Computed values

- trigonal Mg₃SbBi (P3m1, #156), +1.6% biaxial strain in the (0001) plane, other dimensions held: MACE-MPA-0 (machine-learned potential) (remark: without LO-TO splitting) highest zone-center phonon 209 cm-1
- SnI₂ (tin(II) iodide), 2D sheet: SCAN electron affinity 3.70 eV
- tetragonal Sr₂RuNbO₆ (I4/m, #87), +2.25% biaxial strain in the (001) plane: MACE-MPA-0 (machine-learned potential) volume 13.4 Å³/atom
- titanium dioxide(B) (C2/m, #12): DFT-LDA (remark: doubtful) hole mass (harmonic mean over directions) 3.750 m_e [lab value: TiO2 (anatase, I41/amd): hole mass 0.8 m_e (298 K)]
- CuAu-ordered Ga2AsSb (P-4m2), +3% biaxial strain in the (001) plane, other dimensions held: DFT (PBEsol) mean distance to the nearest neighbour 2.583 Å, shortest distance from Sb to its first shell of neighbours 2.663 Å, longest distance from Sb to its first shell of neighbours 2.663 Å
- tetragonal MgPb (P4/mmm, #123): SevenNet-0 (machine-learned potential) (remark: doubtful: it relaxed to a cell whose proportions differ from the given one's by over 8%) volume 26.6 Å³/atom
- orthorhombic FeNiB₂ (Imma, #74): DFT-LDA magnetic moment 0.16 μB/atom
- rhombohedral ordered Hf₀.₄Ti₀.₆C (R3̄m, #166), +1% biaxial strain in the (0001) plane, other dimensions held: PET-MAD-S 1.6 (machine-learned potential) energy relative to the unstrained cell 3.957 meV/atom, mean in-plane stress, positive in tension 5.588 GPa
- tetragonal TaNi₂ (I4/mmm, #139), at 5 GPa: DFT (PBEsol) (remark: doubtful: differences from other cells or methods may come from unequal k-meshes, smearings or other settings) lowest optical phonon at the zone centre (negative if imaginary) 182.9 cm⁻¹
- orthorhombic Mg₃B₂O₆ (Pnnm, #58), +1.5% biaxial strain in the (010) plane, other dimensions held: DFT (PBEsol) energy relative to the unstrained cell 3.997 meV/atom, mean in-plane stress, positive in tension 4.989 GPa
- GaAl5As6 (P3m1): DFT (PBEsol) density 3.954 g/cm³, mean distance to the nearest neighbour 2.458 Å, lattice constant a 4.017 Å, lattice constant c 19.66 Å, mean distance from the As site to its 4 nearest neighbours 2.459 Å
- monoclinic NiAl₄ (C2/m, #12): DFT-LDA volume 14.3 Å³/atom
- Cu2InAlO4 (P-3m1), at 3 GPa: SevenNet-l3i5+D3(BJ) (machine-learned potential) volume 11.6 Å³/atom
- rhombohedral V₂RuCoSi₂ (R3̄m, #166), -1.5% biaxial strain in the (0001) plane: SevenNet-0 (machine-learned potential) energy relative to the unstrained cell 3.054 meV/atom, mean in-plane stress, positive in tension -1.920 GPa
- hexagonal AsNbS₄ (P6̄m2, #187), on the lattice of SbNbS4: DFT (PBE) density of states within about 0.2 eV of the Fermi level 0.815 states/eV per atom
- tetragonal Mo₄FeCoB₄ (P4/m, #83), +1% biaxial strain in the (110) plane: MACE-MPA-0 (machine-learned potential) energy relative to the unstrained cell 3.562 meV/atom, mean in-plane stress, positive in tension 5.432 GPa
- monoclinic ordered Sn₀.₂₅Ge₀.₇₅Se₀.₇₅Te₀.₂₅ (Pm, #6): GLLB-SC (remark: doubtful) electron effective mass 0.42 m_e
- C15 ZrZn2 (Fd-3m): DFT (PBE) volume 16.5 Å³/atom [lab value: volume 16.86 Å³/atom (diffraction)]
- rhombohedral RhPt (R3̄m, #166), -0.8% biaxial strain in the (0001) plane: DFT (PBEsol) volume 14.1 Å³/atom
- tetragonal PtCd₂Zn (P4/mmm, #123), -1% uniaxial strain along [001]: DFT-LDA density of states within about 0.2 eV of the Fermi level 0.335 states/eV per atom, mean Fermi velocity 9.723 10⁵ m/s, uniaxial stress, positive in tension -0.627 GPa
- anti-CdI2-type dititanium oxide, +1.5% biaxial strain in the (0001) plane: PET-MAD-S 1.6 (machine-learned potential) volume 12.4 Å³/atom
- monoclinic ordered CuGa₀.₅Al₀.₅O₂ (C2/m, #12), -0.5% biaxial strain in the (001) plane: DFT (PBE) volume 10.7 Å³/atom
- trigonal SnSi₁₁ (P3m1, #156): PET-OMat-S (machine-learned potential) volume 21.5 Å³/atom
- trigonal WSiC₂ (P3m1, #156), P3m1 order with 25% unlike pairs: DFT (PBEsol) formation energy 0.23 eV/atom
- InAl3O6 (R-3), on the lattice of InGa3O6: DFT (PBEsol) mean distance to the nearest neighbour 1.962 Å, mean distance from the Al site to its 6 nearest neighbours 2.009 Å
- WC-type NbN (P-6m2): r²SCAN+rVV10 density of states within about 0.2 eV of the Fermi level 0.087 states/eV per atom
- orthorhombic ordered Hf₀.₅Zr₀.₅MoO₄ (Pmmm, #47): PET-OMat-S (machine-learned potential) (remark: without LO-TO splitting) highest zone-center phonon 662 cm-1
- NbSe₂ (niobium diselenide), 2D sheet, -2.4% uniaxial strain in its plane, at right angles to a shortest lattice vector: revPBE density of states within about 0.2 eV of the Fermi level 0.904 states/eV per atom, energy relative to the unstrained cell 4.846 meV/atom, uniaxial stress, positive in tension -1.793 N/m
- NaGaSSe, 2D sheet, on the lattice of InGaSSe: DFT (PBE) density of states within about 0.2 eV of the Fermi level 1.502 states/eV per atom
- Na2LaNdO4 (I-4m2), +3% uniaxial strain along [110], other dimensions held: MACE-MPA-0 (machine-learned potential) energy relative to the unstrained cell 8.022 meV/atom, uniaxial stress, positive in tension 5.157 GPa
- monoclinic ordered Sn₀.₂₅Si₀.₇₅ (C2, #5), on the lattice of GeSi3: DFT (PBEsol) density of states within about 0.2 eV of the Fermi level 0.180 states/eV per atom
- rhombohedral MnSe (manganese selenide) (R3̄m, #166), +2% biaxial strain in the (11-20) plane: SevenNet-0 (machine-learned potential) volume 20.6 Å³/atom [lab value: unstrained MnSe (P63mc): volume 24.70 Å³/atom (diffraction)]